Relaxed structures from a DFT study of As on Ta's site in SrBi2Ta2O9 (Cmc21)

They can include metastable forms and reference structures, such as a clean host or a free molecule. Learned potentials proposed many of the starting structures, and made any amorphous part.

A periodic cell (AsBi36O162Sr18Ta35, charge +2), relaxed in r2SCAN with forces of up to 0.12 eV/Å left:
252
Lattice="12.5713 8.3291 0 12.5713 -8.3291 0 0 0 -16.6749" pbc="T T T"
Bi 5.107 1.51 -16.518
Bi 20.046 1.536 -16.376
Bi 7.562 -1.222 -16.278
Bi 17.566 -1.199 -16.294
Bi 7.513 4.33 -16.267
Bi 17.6 4.337 -16.32
O 10.474 -2.732 -15.501
O 2.429 0.095 -15.465
O 23.038 0.053 -15.479
O 10.454 2.818 -15.5
O 14.689 2.831 -15.503
O 14.314 -5.717 -15.382
O 10.822 -5.556 -15.384
O 14.696 -2.83 -15.42
O 10.892 0.022 -15.401
O 14.282 0.007 -15.414
O 10.848 5.568 -15.409
O 14.298 5.605 -15.387
O 6.314 -2.716 -15.106
O 18.812 -2.703 -15.07
O 6.264 0.102 -15.139
O 18.86 0.083 -15.114
O 6.202 2.827 -15.108
O 18.829 2.848 -15.114
O 12.7 -7.249 -14.154
As 1.854 1.136 -14.225
O 12.596 -1.659 -14.077
O 8.629 -1.045 -14.134
O 16.528 -1.015 -14.138
O 12.569 3.923 -14.087
O 8.602 4.512 -14.108
O 16.528 4.541 -14.1
Sr 12.608 -4.188 -14.028
Ta 10.482 -1.39 -14.01
Ta 14.674 -1.394 -13.995
Sr 12.579 1.387 -13.989
Ta 22.914 1.395 -14.011
O 21.114 1.681 -13.993
Ta 10.451 4.145 -14.003
Ta 14.679 4.161 -14
Sr 12.508 6.852 -13.98
Bi 7.487 -4.31 -13.551
Bi 17.626 -4.203 -13.502
Bi 4.996 -1.585 -13.523
Bi 20.115 -1.526 -13.513
Bi 7.494 1.242 -13.549
Bi 17.593 1.223 -13.515
O 15.621 -6.2 -13.266
O 1.987 -0.113 -12.901
O 10.513 -2.872 -12.73
O 14.757 -2.807 -12.664
O 23.092 -0.083 -12.744
O 10.463 2.677 -12.73
O 14.695 2.687 -12.732
O 10.915 -5.648 -12.647
O 14.41 -5.586 -12.619
O 10.878 -0.073 -12.617
O 14.279 -0.056 -12.62
O 10.846 5.478 -12.616
O 14.255 5.475 -12.616
O 6.239 -0.074 -12.35
O 6.252 2.686 -12.369
O 6.288 -2.869 -12.339
O 18.842 -2.836 -12.319
O 18.872 -0.082 -12.325
O 18.818 2.707 -12.319
O 12.682 -4.028 -11.393
O 3.931 -1.727 -11.415
O 8.657 -4.546 -11.326
O 16.562 -4.504 -11.273
Ta 10.489 -4.208 -11.251
O 21.184 -1.742 -11.35
O 8.619 0.999 -11.321
O 16.523 0.994 -11.322
O 12.582 1.619 -11.297
Ta 14.647 6.948 -11.276
O 12.565 7.164 -11.288
Sr 12.605 -6.957 -11.207
Sr 12.581 -1.414 -11.213
Ta 10.466 1.355 -11.229
Ta 14.667 1.367 -11.222
Sr 12.572 4.145 -11.206
Ta 10.469 6.926 -11.227
Ta 14.726 -4.097 -11.137
Bi 7.533 -1.191 -10.761
Bi 17.598 -1.182 -10.716
Bi 5.022 1.582 -10.735
Bi 20.11 1.575 -10.743
Bi 17.595 4.333 -10.736
Bi 7.56 4.354 -10.7
O 10.578 -2.747 -9.961
O 2.127 0.125 -10.026
O 23.029 0.07 -9.957
O 14.694 2.859 -9.958
O 10.918 -5.519 -9.858
O 14.699 -2.665 -9.895
O 10.463 2.83 -9.946
O 14.321 5.643 -9.859
O 14.307 -5.477 -9.808
O 10.894 0.029 -9.845
O 14.278 0.054 -9.819
O 10.855 5.598 -9.846
O 6.291 -2.67 -9.562
O 18.843 2.885 -9.552
O 18.85 -2.671 -9.533
O 6.273 0.1 -9.549
O 18.88 0.111 -9.535
O 6.32 2.87 -9.539
O 8.645 -1.045 -8.593
O 21.21 1.79 -8.568
O 8.623 4.535 -8.565
O 12.586 -7.195 -8.529
Ta 10.484 -6.931 -8.456
O 12.596 -1.628 -8.487
Ta 10.492 -1.386 -8.453
O 16.529 -0.979 -8.515
Ta 2.114 1.395 -8.454
O 3.967 1.76 -8.528
O 12.578 3.942 -8.546
Ta 10.479 4.169 -8.453
Ta 14.681 4.178 -8.454
O 16.53 4.545 -8.536
Sr 12.573 -4.159 -8.403
Ta 14.676 -1.339 -8.394
Sr 12.567 1.406 -8.429
Sr 12.577 6.939 -8.437
Bi 7.553 -4.337 -7.969
Bi 17.611 -4.345 -7.952
Bi 5.033 -1.562 -7.976
Bi 7.549 1.21 -7.977
Bi 17.597 1.222 -7.954
Bi 20.116 -1.552 -7.949
O 10.464 -2.862 -7.173
O 2.124 -0.094 -7.193
O 23.03 -0.076 -7.175
O 10.482 2.701 -7.165
O 14.684 2.71 -7.166
O 10.884 -5.608 -7.066
O 14.284 -5.612 -7.057
O 14.706 -2.831 -7.133
O 10.874 -0.059 -7.062
O 10.872 5.495 -7.066
O 14.267 5.498 -7.063
O 14.258 -0.029 -7.034
O 6.306 -2.867 -6.773
O 18.85 -2.871 -6.756
O 6.289 -0.104 -6.775
O 18.87 -0.092 -6.759
O 6.318 2.674 -6.771
O 18.85 2.691 -6.767
O 8.625 -4.558 -5.773
O 16.534 -4.565 -5.763
O 3.955 -1.783 -5.769
O 21.196 -1.781 -5.768
O 8.632 0.999 -5.76
O 16.526 1.003 -5.768
Sr 12.577 -6.959 -5.652
Ta 10.472 -4.187 -5.672
Ta 14.683 -4.193 -5.662
O 12.581 -3.935 -5.729
Ta 10.477 1.367 -5.664
O 12.581 1.627 -5.706
Sr 12.573 4.152 -5.651
Ta 10.478 6.918 -5.677
Ta 14.679 6.916 -5.676
O 12.572 7.177 -5.74
Sr 12.576 -1.41 -5.633
Ta 14.678 1.376 -5.65
Bi 7.554 -1.229 -5.213
Bi 17.601 -1.221 -5.189
Bi 5.051 1.557 -5.19
Bi 20.108 1.555 -5.185
Bi 7.561 4.341 -5.191
Bi 17.609 4.334 -5.216
O 10.456 -2.718 -4.384
O 2.119 0.058 -4.388
O 23.025 0.055 -4.386
O 10.456 2.841 -4.378
O 14.711 2.856 -4.381
O 10.865 -5.521 -4.286
O 14.283 -5.525 -4.281
O 14.7 -2.744 -4.347
O 10.878 0.036 -4.276
O 14.305 0.035 -4.266
O 10.878 5.591 -4.285
O 14.274 5.597 -4.278
O 6.314 -2.705 -4.005
O 18.85 -2.695 -3.987
O 6.303 0.08 -4.003
O 18.866 0.076 -3.984
O 6.317 2.864 -3.994
O 18.832 2.856 -3.99
O 12.567 -7.188 -2.956
O 12.583 -1.648 -2.963
O 8.632 -1.011 -2.961
O 16.53 -1.038 -2.952
O 21.18 1.747 -2.985
O 3.963 1.756 -2.962
O 12.586 3.922 -2.952
O 8.638 4.562 -2.972
O 16.519 4.579 -2.965
Sr 12.576 -4.176 -2.874
Ta 10.485 -1.388 -2.886
Ta 14.679 -1.406 -2.864
Ta 2.113 1.389 -2.895
Sr 12.579 1.385 -2.865
Ta 23.029 1.39 -2.905
Ta 10.481 4.173 -2.887
Ta 14.675 4.163 -2.897
Sr 12.57 6.952 -2.892
Bi 7.596 1.174 -2.463
Bi 7.531 -4.339 -2.433
Bi 17.612 -4.318 -2.445
Bi 5.024 -1.599 -2.434
Bi 20.111 -1.579 -2.407
Bi 17.583 1.19 -2.426
O 10.502 -2.859 -1.591
O 2.104 -0.067 -1.583
O 23.054 -0.069 -1.588
O 10.475 2.705 -1.6
O 14.699 2.702 -1.608
O 10.848 -5.6 -1.515
O 14.258 -5.614 -1.512
O 14.663 -2.861 -1.53
O 10.897 -0.062 -1.504
O 14.266 -0.059 -1.502
O 10.908 5.52 -1.498
O 14.259 5.511 -1.486
O 6.305 -2.871 -1.229
O 18.846 -2.88 -1.211
O 18.88 -0.07 -1.2
O 6.264 -0.049 -1.217
O 6.324 2.671 -1.247
O 18.824 2.681 -1.222
O 16.523 -4.588 -0.259
O 3.959 -1.802 -0.253
Sr 12.504 -6.949 -0.179
O 8.606 -4.542 -0.209
O 21.19 -1.781 -0.187
O 8.637 0.976 -0.223
O 16.523 0.977 -0.209
O 12.583 1.62 -0.172
Ta 14.683 -4.252 -0.086
Ta 10.447 -4.196 -0.11
O 12.584 -4.019 -0.102
Sr 12.585 -1.45 -0.093
Ta 10.482 1.353 -0.111
Ta 14.669 1.357 -0.108
Sr 12.568 4.126 -0.079
Ta 10.459 6.91 -0.107
Ta 14.674 6.878 -0.14
O 12.618 7.211 -0.084

A periodic cell (AsBi16O72Sr8Ta15, charge +2), relaxed in r2SCAN with forces of up to 0.25 eV/Å left:
112
Lattice="0 0 -11.1166 0 11.1055 -5.5583 12.5713 -2.7764 0" pbc="T T T"
O 1.756 8.315 -15.421
O 10.487 8.377 -15.441
O 6.33 8.418 -15.11
O 8.638 4.515 -14.138
O 0.026 6.703 -14.064
O 3.97 7.279 -14.083
Ta 10.497 4.177 -14.003
Ta 2.11 6.951 -13.972
Sr -0.001 9.717 -14.012
Bi 5.034 4.035 -13.557
Bi 5.02 9.564 -13.556
Bi 7.542 6.802 -13.51
O 10.52 2.733 -12.676
O 1.704 8.33 -12.654
O 10.488 8.285 -12.696
O 1.69 2.72 -12.591
O 2.095 5.485 -12.638
O 10.876 5.524 -12.634
O 6.352 2.723 -12.383
O 6.268 5.489 -12.305
O 6.307 8.268 -12.326
O 3.949 3.752 -11.37
O 3.932 9.401 -11.399
O 8.611 1.049 -11.342
O 8.617 6.532 -11.304
Ta 2.079 9.752 -11.252
Sr 12.544 -1.372 -11.222
Ta 10.451 1.383 -11.212
Ta 2.107 4.097 -11.202
O 0.027 4.345 -11.184
Sr 0.005 6.921 -11.218
Ta 10.47 6.933 -11.224
O 12.56 7.166 -11.238
Bi 5.084 1.545 -10.976
Bi 7.509 -1.211 -10.795
Bi 5.02 7.162 -10.772
Bi 7.52 4.365 -10.745
O 2.127 0.075 -9.861
O 10.47 2.823 -9.888
O 2.178 5.563 -9.893
O 1.76 8.379 -9.89
O 10.452 8.371 -9.901
O 10.806 0.008 -9.829
O 10.865 5.577 -9.849
O 1.754 2.726 -9.704
O 6.249 0.115 -9.605
O 6.191 2.845 -9.551
O 6.306 8.447 -9.568
O 6.243 5.654 -9.517
O 3.289 0.76 -9.136
O 8.537 -1.065 -8.474
O 0.07 1.177 -8.53
O 8.63 4.565 -8.496
O 0.047 6.724 -8.54
Ta 2.117 6.921 -8.494
O 3.964 7.353 -8.524
Sr 0.009 9.742 -8.482
Ta 10.342 -1.355 -8.439
Sr 12.538 1.425 -8.44
Ta 10.472 4.206 -8.439
As 1.768 1.466 -8.344
Bi 7.451 1.298 -8.044
Bi 5.076 4.171 -7.954
Bi 7.56 6.82 -7.976
Bi 5.028 9.547 -8.023
O 1.924 0.095 -7.15
O 10.86 -0.049 -7.076
O 1.823 2.688 -7.133
O 10.527 2.748 -7.123
O 2.134 5.526 -7.126
O 10.945 5.551 -7.061
O 1.7 8.299 -7.083
O 10.529 8.293 -7.116
O 6.233 -0.042 -6.81
O 6.228 2.699 -6.829
O 6.28 5.519 -6.775
O 6.321 8.297 -6.774
O 8.615 1.049 -5.761
O 3.979 3.835 -5.752
O 0.053 4.334 -5.768
O 8.645 6.591 -5.778
Ta 10.457 1.371 -5.677
Sr 0.003 6.884 -5.657
Ta 10.483 6.935 -5.658
O 3.982 9.382 -5.714
Ta 2.113 9.604 -5.747
Sr 12.562 -1.388 -5.617
Ta 2.125 4.176 -5.64
O 0.095 10.019 -5.596
Bi 7.527 -1.157 -5.252
Bi 5.009 1.61 -5.178
Bi 5.031 7.14 -5.161
Bi 7.576 4.355 -5.149
O 10.52 2.803 -4.352
O 10.865 0.03 -4.292
O 2.133 0.053 -4.348
O 1.746 2.797 -4.295
O 2.122 5.566 -4.329
O 10.887 5.571 -4.303
O 6.272 0.115 -4.009
O 6.315 2.886 -4.009
O 6.292 5.66 -3.981
O 8.62 -1 -2.963
O 0.017 1.169 -2.957
Ta 10.47 -1.361 -2.884
Ta 2.117 1.398 -2.878
O 3.969 1.796 -2.943
Sr 0.008 4.164 -2.872
Bi 7.605 1.23 -2.485
O 2.139 -0.06 -1.572
O 10.87 -0.017 -1.502
O 6.29 -0.039 -1.253

A periodic cell (AsBi16O72Sr8Ta15, charge +2), relaxed in HSE06 with forces of up to 0.11 eV/Å left:
112
Lattice="0 0 -11.1166 0 11.1055 -5.5583 12.5713 -2.7764 0" pbc="T T T"
O 10.553 8.379 -15.478
O 1.749 8.343 -15.438
O 6.315 8.469 -15.102
O 8.683 4.504 -14.135
O 0.028 6.702 -14.123
O 3.943 7.291 -14.099
Ta 10.539 4.18 -14.018
Ta 2.105 6.921 -13.994
Sr 0.031 9.733 -14.03
Bi 7.519 6.851 -13.572
Bi 5.029 3.95 -13.376
Bi 4.992 9.539 -13.444
O 10.565 2.713 -12.723
O 2.069 5.498 -12.674
O 10.915 5.507 -12.655
O 1.699 8.307 -12.672
O 10.5 8.274 -12.73
O 1.7 2.734 -12.646
O 6.391 5.436 -12.361
O 6.268 8.193 -12.352
O 6.196 2.531 -12.233
O 8.694 0.979 -11.402
O 3.936 3.81 -11.441
O 3.942 9.389 -11.41
O 8.693 6.461 -11.271
Ta 2.106 9.745 -11.287
O 0.001 9.96 -11.296
Sr 0.029 1.376 -11.216
Ta 10.513 1.375 -11.241
Ta 2.109 4.102 -11.181
O 0.051 4.328 -11.224
Sr 0.058 6.898 -11.228
Ta 10.582 6.945 -11.236
Bi 4.86 1.179 -11.078
Bi 7.535 -1.172 -10.758
Bi 7.74 4.608 -10.789
Bi 5.062 7.064 -10.699
O 10.879 0.004 -9.866
O 2.053 0.071 -9.854
O 10.523 2.822 -9.948
O 2.144 5.559 -9.906
O 10.948 5.578 -9.882
O 1.756 8.373 -9.912
O 10.468 8.373 -9.949
O 1.819 2.691 -9.79
O 6.289 0.24 -9.741
O 6.334 5.614 -9.58
O 6.288 8.437 -9.586
O 4.459 2.285 -9.135
O 8.699 4.578 -8.581
O 3.98 7.304 -8.584
Ta 10.433 -1.351 -8.465
O 8.629 -1.012 -8.531
O 0.134 1.165 -8.523
As 1.914 1.374 -8.45
Sr 0.036 4.162 -8.473
Ta 10.531 4.191 -8.465
O 0.069 6.724 -8.527
Ta 2.106 6.979 -8.459
Sr 0.064 9.731 -8.443
O 3.779 1.35 -8.314
Bi 5.01 9.436 -7.993
Bi 7.531 1.213 -7.845
Bi 7.604 6.76 -7.83
Bi 4.922 4.179 -7.711
O 2.016 0.016 -7.198
O 1.738 2.686 -7.171
O 10.54 2.729 -7.186
O 2.156 5.512 -7.163
O 10.517 8.293 -7.169
O 10.908 -0.047 -7.111
O 10.924 5.526 -7.095
O 1.788 8.321 -7.083
O 6.249 2.705 -6.86
O 6.305 -0.121 -6.797
O 6.287 8.231 -6.778
O 6.315 5.503 -6.695
O 8.658 1.056 -5.889
O 3.953 3.833 -5.797
O 0.043 4.382 -5.807
O 8.688 6.603 -5.812
O 3.968 9.487 -5.76
O 0.032 9.943 -5.75
Sr 0.038 1.388 -5.705
Ta 10.514 1.386 -5.701
Ta 2.055 4.141 -5.701
Sr 0.046 6.945 -5.678
Ta 10.541 6.94 -5.683
Ta 2.108 9.743 -5.615
Bi 7.554 -1.225 -5.119
Bi 5.052 1.586 -5.115
Bi 7.595 4.345 -5.054
Bi 5.057 7.155 -5.109
O 2.119 0.034 -4.377
O 10.514 2.808 -4.401
O 2.101 5.552 -4.378
O 10.897 0.04 -4.347
O 1.729 2.791 -4.342
O 10.894 5.578 -4.325
O 6.326 0.124 -4.025
O 6.322 2.893 -3.993
O 6.355 5.745 -3.995
O 8.678 -0.967 -3.025
O 0.015 1.155 -3.015
O 3.944 1.765 -2.986
Ta 10.527 -1.362 -2.904
Ta 2.091 1.395 -2.899
Sr 0.039 4.172 -2.883
Bi 7.58 1.197 -2.39
O 2.089 -0.017 -1.574
O 10.933 -0.033 -1.545
O 6.317 -0.164 -1.304

A periodic cell (AsBi16O72Sr8Ta15), relaxed in HSE06 with forces of up to 0.13 eV/Å left:
112
Lattice="0 0 -11.1166 0 11.1055 -5.5583 12.5713 -2.7764 0" pbc="T T T"
O 10.563 8.385 -15.494
O 1.702 8.353 -15.435
O 6.248 8.467 -15.128
O 8.669 4.527 -14.145
O 0.019 6.682 -14.1
O 3.924 7.294 -14.14
Ta 10.51 4.182 -14.025
Ta 2.083 6.925 -14.015
Sr 0.026 9.752 -14.021
Bi 7.522 6.756 -13.455
Bi 5.016 9.551 -13.463
Bi 5.002 3.948 -13.45
O 1.684 2.748 -12.65
O 10.506 2.71 -12.735
O 2.1 5.496 -12.693
O 10.91 5.506 -12.658
O 1.702 8.306 -12.677
O 10.552 8.279 -12.748
O 6.222 2.62 -12.319
O 6.307 5.399 -12.337
O 6.254 8.191 -12.347
O 8.67 6.548 -11.373
O 3.927 9.363 -11.379
O 8.658 1.014 -11.342
O 3.916 3.754 -11.332
O 0.017 4.381 -11.278
Ta 2.084 9.762 -11.298
O 0.018 9.954 -11.318
Sr 0.019 1.375 -11.214
Ta 10.491 1.379 -11.248
Ta 2.074 4.126 -11.194
Sr 0.036 6.934 -11.227
Ta 10.502 6.93 -11.248
Bi 7.473 -1.201 -10.725
Bi 7.473 4.328 -10.682
Bi 5.011 7.154 -10.689
Bi 4.894 1.567 -10.611
O 10.501 2.828 -9.953
O 10.483 8.378 -9.958
O 10.895 0.017 -9.867
O 2.086 0.083 -9.867
O 2.101 5.587 -9.922
O 10.903 5.59 -9.88
O 1.73 8.382 -9.905
O 1.717 2.753 -9.829
O 6.288 5.697 -9.565
O 6.255 8.476 -9.562
O 6.274 0.134 -9.55
O 6.169 2.891 -9.524
O 8.657 4.541 -8.573
O 3.94 7.329 -8.575
Ta 10.452 -1.355 -8.471
O 8.652 -1.055 -8.528
O 0.187 1.161 -8.524
As 1.996 1.411 -8.464
O 3.734 1.681 -8.549
Sr 0.024 4.172 -8.461
Ta 10.493 4.184 -8.469
O 0.024 6.727 -8.535
Ta 2.087 6.992 -8.459
Sr 0.033 9.728 -8.458
Bi 7.49 1.226 -7.909
Bi 4.963 3.987 -7.868
Bi 7.517 6.739 -7.908
Bi 5.005 9.515 -7.9
O 2.086 0.032 -7.203
O 1.715 2.699 -7.165
O 10.501 2.721 -7.186
O 2.116 5.515 -7.167
O 10.492 8.274 -7.173
O 10.906 -0.046 -7.111
O 10.898 5.519 -7.094
O 1.732 8.322 -7.086
O 6.301 -0.137 -6.778
O 6.213 2.62 -6.79
O 6.29 5.399 -6.788
O 6.256 8.195 -6.776
O 8.661 1.019 -5.813
O 3.926 3.772 -5.785
O 0.02 4.385 -5.803
O 8.667 6.572 -5.781
O 3.929 9.374 -5.767
O 0.025 9.957 -5.759
Sr 0.025 1.375 -5.721
Ta 10.496 1.377 -5.693
Ta 2.072 4.127 -5.72
Sr 0.033 6.932 -5.685
Ta 10.503 6.929 -5.688
Ta 2.089 9.755 -5.622
Bi 7.536 -1.186 -5.112
Bi 5.001 1.572 -5.12
Bi 7.527 4.355 -5.107
Bi 5.002 7.13 -5.105
O 2.104 0.049 -4.379
O 10.514 2.821 -4.403
O 2.092 5.565 -4.392
O 10.904 0.034 -4.33
O 1.684 2.797 -4.336
O 10.909 5.583 -4.321
O 6.306 0.15 -3.994
O 6.247 2.916 -3.999
O 6.301 5.697 -4.002
O 8.666 -1 -3.022
O 0.009 1.143 -2.983
O 3.916 1.784 -3.009
Ta 10.501 -1.374 -2.909
Ta 2.073 1.403 -2.9
Sr 0.016 4.169 -2.897
Bi 7.508 1.217 -2.33
O 2.102 -0.025 -1.579
O 10.901 -0.039 -1.534
O 6.304 -0.162 -1.228

A periodic cell (AsBi16O72Sr8Ta15, charge -1, net moment 1 μB), relaxed in HSE06 with forces of up to 0.26 eV/Å left:
112
Lattice="0 0 -11.1166 0 11.1055 -5.5583 12.5713 -2.7764 0" pbc="T T T"
O 10.333 8.392 -15.553
O 1.685 8.335 -15.459
O 6.275 8.47 -15.121
O 8.673 4.537 -14.143
O 0.011 6.697 -14.109
O 3.924 7.303 -14.146
Ta 10.517 4.184 -14.019
Ta 2.085 6.954 -14.023
Sr 0.065 9.77 -14.028
Bi 5.026 3.977 -13.468
Bi 5.035 9.537 -13.458
Bi 7.554 6.746 -13.45
O 10.505 2.709 -12.763
O 2.078 5.492 -12.753
O 10.907 5.513 -12.657
O 10.315 8.237 -12.744
O 1.698 8.307 -12.673
O 1.689 2.727 -12.636
O 6.242 2.628 -12.332
O 6.321 5.402 -12.348
O 6.271 8.191 -12.345
O 8.646 1.037 -11.376
O 3.939 3.808 -11.378
O 12.56 7.218 -11.373
O 0.006 4.389 -11.3
O 8.656 6.495 -11.32
O 3.922 9.326 -11.35
Ta 2.09 9.754 -11.276
Ta 10.493 1.377 -11.232
Ta 2.1 4.151 -11.217
Sr 0.021 6.92 -11.236
Ta 10.494 6.928 -11.238
Sr 0.063 1.398 -11.115
Bi 5.016 1.568 -10.689
Bi 7.543 4.354 -10.678
Bi 5.018 7.142 -10.674
Bi 7.573 -1.193 -10.637
O 2.161 0.006 -9.993
O 10.466 2.85 -9.983
O 2.115 5.647 -9.996
O 10.484 8.385 -9.972
O 10.835 0.055 -9.871
O 10.92 5.593 -9.877
O 1.664 8.387 -9.894
O 1.748 2.866 -9.826
O 6.284 0.148 -9.566
O 6.298 5.677 -9.553
O 6.278 8.462 -9.57
O 6.236 2.902 -9.548
O 8.574 -0.946 -8.618
O 8.67 4.553 -8.588
O 0.002 6.657 -8.572
O 3.915 7.332 -8.595
O 12.366 -1.677 -8.549
Ta 10.511 4.176 -8.464
Ta 2.07 6.979 -8.48
Ta 10.465 -1.406 -8.437
As 2.237 1.491 -8.352
O 3.938 1.739 -8.444
Sr 0.012 4.136 -8.447
Sr 0.017 9.754 -8.45
Bi 7.55 1.188 -7.917
Bi 5.038 3.994 -7.902
Bi 7.556 6.756 -7.911
Bi 5.026 9.535 -7.883
O 10.478 2.706 -7.197
O 2.101 5.487 -7.203
O 10.48 8.243 -7.215
O 10.814 -0.055 -7.075
O 2.149 0.001 -7.144
O 1.722 2.693 -7.112
O 10.921 5.498 -7.102
O 1.648 8.277 -7.121
O 6.3 -0.125 -6.782
O 6.272 2.659 -6.767
O 6.32 5.417 -6.786
O 6.27 8.18 -6.797
O 8.639 1.044 -5.779
O 3.932 3.814 -5.784
O 0.01 4.366 -5.81
O 8.667 6.513 -5.845
O 3.931 9.302 -5.838
Sr 0.026 1.399 -5.699
Ta 10.481 1.38 -5.682
Ta 2.099 4.165 -5.694
Sr 0.011 6.914 -5.679
Ta 10.497 6.941 -5.682
O 12.561 7.218 -5.739
Ta 2.095 9.728 -5.664
Bi 7.551 -1.2 -5.108
Bi 5.049 1.583 -5.147
Bi 7.558 4.348 -5.13
Bi 5.047 7.131 -5.137
O 2.086 0.051 -4.385
O 10.513 2.845 -4.418
O 2.082 5.598 -4.413
O 10.886 0.049 -4.313
O 1.698 2.817 -4.326
O 10.903 5.603 -4.321
O 6.308 0.137 -4.015
O 6.274 2.913 -3.993
O 6.336 5.699 -4.01
O 8.664 -1.015 -3.03
O 0.001 1.161 -3.004
O 3.919 1.774 -3.009
Ta 10.51 -1.375 -2.895
Ta 2.084 1.404 -2.9
Sr 0.013 4.173 -2.879
Bi 7.527 1.207 -2.33
O 2.094 -0.075 -1.648
O 10.893 -0.057 -1.523
O 6.274 -0.11 -1.219

A periodic cell (AsBi16O72Sr8Ta15, charge -2), relaxed in HSE06 with forces of up to 0.19 eV/Å left:
112
Lattice="0 0 -11.1166 0 11.1055 -5.5583 12.5713 -2.7764 0" pbc="T T T"
O 10.261 8.423 -15.581
O 1.716 8.436 -15.382
O 6.234 8.481 -15.109
O 12.552 3.915 -14.132
O 8.67 4.599 -14.115
O 3.92 7.317 -14.088
Ta 10.509 4.191 -14.011
Ta 2.082 6.942 -14.021
Sr 0.091 9.753 -13.955
Bi 5.069 3.982 -13.49
Bi 7.575 6.741 -13.439
Bi 4.978 9.495 -13.41
O 10.478 2.704 -12.774
O 2.081 5.412 -12.799
O 10.315 8.225 -12.752
O 1.698 2.673 -12.61
O 10.914 5.501 -12.626
O 1.649 8.126 -12.555
O 6.294 2.651 -12.366
O 6.341 5.397 -12.343
O 6.268 8.175 -12.317
O 8.642 1.024 -11.382
O 3.936 3.808 -11.358
O 12.563 7.231 -11.354
O 12.557 1.611 -11.319
Ta 2.107 4.165 -11.255
O 8.666 6.513 -11.327
Ta 2.126 9.706 -11.275
Ta 10.488 1.385 -11.224
Sr 12.562 4.13 -11.185
Ta 10.51 6.934 -11.229
O 3.967 9.202 -11.238
Sr 0.014 1.41 -11.142
Bi 5.027 1.591 -10.693
Bi 7.58 4.361 -10.677
Bi 5.023 7.145 -10.669
Bi 7.546 -1.193 -10.616
O 2.278 0.183 -10.215
O 10.441 2.875 -9.998
O 2.1 5.632 -9.993
O 10.476 8.406 -9.982
O 10.814 0.086 -9.847
O 1.696 2.879 -9.841
O 10.906 5.611 -9.848
O 1.606 8.35 -9.824
O 6.269 0.16 -9.563
O 6.278 2.935 -9.578
O 6.343 5.678 -9.535
O 6.29 8.451 -9.543
O 3.977 1.908 -8.653
O 12.316 -1.727 -8.626
O 8.56 -0.949 -8.592
As 2.258 1.528 -8.605
O 8.67 4.574 -8.563
O 3.911 7.322 -8.57
O 12.539 3.854 -8.539
Ta 2.065 6.985 -8.467
Ta 10.462 -1.403 -8.424
Sr 0.011 4.141 -8.41
Ta 10.51 4.177 -8.436
Sr 0.01 9.748 -8.437
Bi 7.557 1.16 -7.903
Bi 5.062 3.995 -7.942
Bi 7.574 6.75 -7.918
Bi 5.04 9.523 -7.902
O 2.293 -0.468 -7.277
O 10.421 2.678 -7.212
O 2.078 5.527 -7.171
O 10.495 8.23 -7.224
O 10.843 -0.072 -7.057
O 10.925 5.484 -7.07
O 1.63 8.275 -7.082
O 1.641 2.862 -7.032
O 6.282 -0.134 -6.769
O 6.264 2.653 -6.789
O 6.345 5.424 -6.771
O 6.262 8.162 -6.784
O 8.636 0.985 -5.789
O 3.957 3.83 -5.761
O 8.675 6.502 -5.828
O 3.926 9.274 -5.846
Sr 0.064 1.419 -5.699
Ta 10.487 1.397 -5.663
O 12.504 1.668 -5.72
Ta 2.119 4.149 -5.71
Ta 10.496 6.957 -5.659
Ta 2.103 9.742 -5.685
O 0.001 10.021 -5.713
Sr 0.035 6.934 -5.64
Bi 7.546 -1.188 -5.126
Bi 5.047 1.597 -5.141
Bi 7.57 4.375 -5.147
Bi 5.045 7.134 -5.148
O 2.118 0.117 -4.489
O 10.4 2.879 -4.422
O 2.061 5.676 -4.422
O 10.875 0.059 -4.291
O 1.692 2.865 -4.277
O 10.908 5.636 -4.29
O 6.305 0.14 -4.018
O 6.278 2.926 -4.011
O 6.341 5.701 -4.002
O 8.663 -1.024 -3.022
O 0.008 1.154 -3.021
O 3.928 1.775 -3.022
Ta 10.506 -1.374 -2.899
Ta 2.091 1.392 -2.92
Sr 0.018 4.172 -2.882
Bi 7.553 1.189 -2.334
O 2.103 -0.148 -1.759
O 10.888 -0.069 -1.513
O 6.308 -0.14 -1.243
